Simulation summary

When TaSrSb2 (space group R-3m) is calculated with GGA-PBEsol, the atomic volume is 27.0 Å³/atom. We ran GGA-PBEsol on Ga3Al3S6TeSe2 (space group Cm) (under biaxial strain of +2% in the (001) plane) and found that its atomic volume is 23.6 Å³/atom. When 2H-barium nickelate (under biaxial strain of -1% in the (0001) plane) is calculated with r²SCAN, the atomic volume is 13.0 Å³/atom. Experimentally, unstrained BaNiO3 (P63/mmc) has a volume of 13.20 Å³/atom (diffraction). When In5PAs3Sb (space group Imm2) is calculated with GFN1-xTB (tight binding), the atomic volume is 29.0 Å³/atom. When Nb2CoCu (space group I4/mmm) (+3% uniaxial strain along [110]) is calculated with r²SCAN+rVV10, the atomic volume is 14.4 Å³/atom. When Au3SrBa (space group Amm2) is calculated with r²SCAN, the atomic volume is 29.1 Å³/atom. When MoTi3HfC5 (space group R3m) is calculated with GGA-PBEsol, the atomic volume is 10.4 Å³/atom. We ran r²SCAN on VTi2ScO6 (space group R3) and found that its atomic volume is 10.8 Å³/atom. We ran PET-OMat-S (machine-learned potential) on RhPtMg4 (space group Cmmm) and found that its atomic volume is 17.6 Å³/atom. When tetragonal calcium titanate is calculated with PET-OMat-S (machine-learned potential), the atomic volume is 11.5 Å³/atom. As measured, it has a volume of 11.76 Å³/atom (298 K, diffraction). When TiSSe (space group I212121) is calculated with GGA-PBEsol, the atomic volume is 25.5 Å³/atom. We ran PET-MAD-S 1.6 (machine-learned potential) on MgRuCuZn (space group Pmmm) (+2.4% biaxial strain in the (001) plane) and found that its atomic volume is 13.9 Å³/atom. When Y2Si2S7 (space group C2/m) is calculated with MACE-MPA-0 (machine-learned potential), the atomic volume is 24.8 Å³/atom. When Ga4TeSeS2 (space group P1) is calculated with HSE06+D3, the atomic volume is 24.9 Å³/atom. When PtNiCo2Hf4 (space group Pm) (under an applied pressure of 10 GPa) is calculated with r²SCAN, the atomic volume is 15.6 Å³/atom. We ran HSE on Al3GaIn3P7 (space group R3m) (under biaxial strain of -2% in the (0001) plane) and found that its atomic volume is 21.9 Å³/atom.